Calculated properties

- body-centered cubic W: PBE+SOC density of states within about 0.2 eV of the Fermi level 0.431 states/eV per atom, mean Fermi velocity 7.721 10⁵ m/s
- LiSbZn [#186], -2.4% strain applied along the [010] axis: DFT-LDA lattice constant a 4.263 Å, lattice constant c 7.022 Å, density 5.733 g/cm³, mean distance to the nearest neighbour 2.645 Å, shortest distance from Sb to its first shell of neighbours 2.603 Å, longest distance from Sb to its first shell of neighbours 3.211 Å; vs measured: unstrained LiSbZn (GaGeLi type, P63mc): density = 5.222 g/cm³; unstrained LiSbZn (P63mc): a = 4.42 Å
- Pt2Si [#194], pressurized to 20 GPa: r²SCAN density of states within about 0.2 eV of the Fermi level 0.404 states/eV per atom
- InAl2P3 [Imm2]: MACE-MPA-0+D3(BJ) (machine-learned potential) volume 22.0 Å³/atom